{"formula": "Sr2Mn2O5", "sg": "Pbam, orthorhombic", "case": "Ti_Mn center, site fraction 1/8", "xc": "DFT-HSE06", "remark": "not the ground state", "theoretical widest gap in the density of states around EF [eV]": 0.761, "theoretical occupied-unoccupied gap [eV]": 0.000, "net spin magnetic moment per cell [μ_B]": 29, "maximum spin magnetic moment on a single atom [μ_B]": 3.990}
{"formula": "3R beta-CuCNS", "sg": "R3m, rhombohedral", "lab value": "optical gap = 3.6 eV (β, p-type, absorption edge at 345 nm, diffuse reflectance)", "xc": "HISS", "theoretical widest gap in the density of states around EF [eV]": 4.064, "theoretical occupied-unoccupied gap [eV]": 4.064}
{"formula": "NiC4N2H8O4", "sg": "C2/m, monoclinic", "case": "Cl_O center, site fraction 1/8", "xc": "DFT-HSE06", "theoretical widest gap in the density of states around EF [eV]": 2.222, "theoretical occupied-unoccupied gap [eV]": 2.222, "net spin magnetic moment per cell [μ_B]": 5, "maximum spin magnetic moment on a single atom [μ_B]": 1.703}
{"formula": "GaAl5P2As4", "sg": "P3m1", "case": "neutral Al vacancy (site 2 of 5), 48-atom cell", "xc": "DFT-PBEsol", "remark": "doubtful: the moment doesn't fit the electron count, so bands are partly filled on this k-mesh", "theoretical widest gap in the density of states around EF [eV]": 0.788, "theoretical occupied-unoccupied gap [eV]": 0.000}
{"formula": "ferroelectric LiNbO3", "sg": "R3c", "lab value": "band gap = 4.0 eV (trigonal)", "xc": "DSH", "theoretical widest gap in the density of states around EF [eV]": 6.013, "theoretical occupied-unoccupied gap [eV]": 6.013}
{"formula": "H8CdCuO4Cl4", "sg": "P-1, triclinic", "case": "N_O center (2-fold site), site fraction 1/8", "xc": "DFT-HSE06", "remark": "doubtful", "theoretical widest gap in the density of states around EF [eV]": 2.234}
{"formula": "Cd4OF6", "sg": "P4_2/nmc, tetragonal", "xc": "HSE12s", "theoretical widest gap in the density of states around EF [eV]": 4.092, "theoretical occupied-unoccupied gap [eV]": 4.092}
{"formula": "ScAgH4Cr2O10", "sg": "P-1, triclinic", "case": "Nb_Cr center, site fraction 1/6", "xc": "DSH", "remark": "doubtful", "theoretical widest gap in the density of states around EF [eV]": 2.951}
{"formula": "8H-ZnS", "lab value": "band gap = 3.83 eV (8H)", "xc": "CAM-B3LYP", "theoretical widest gap in the density of states around EF [eV]": 6.138, "theoretical occupied-unoccupied gap [eV]": 6.138}
{"formula": "RbNbS3", "sg": "Cm, monoclinic", "case": "As_S center (site 3 of 4), site fraction 1/18", "xc": "DD-r2SCANH", "remark": "doubtful", "theoretical widest gap in the density of states around EF [eV]": 1.273}
{"formula": "Fe3Al2Si3", "sg": "P-1", "case": "C substituting for Si (7-fold site), 4.17% C", "lab value": "undoped Fe3Al2Si3 (P-1): band gap = 0.18 eV (polycrystal, Arrhenius plot of resistivity)", "xc": "DFT-r2SCAN", "theoretical widest gap in the density of states around EF [eV]": 0.407, "theoretical occupied-unoccupied gap [eV]": 0.407}
{"formula": "InAl3N4", "sg": "Pm", "xc": "DFT-HSE06", "theoretical widest gap in the density of states around EF [eV]": 3.517, "theoretical occupied-unoccupied gap [eV]": 3.517}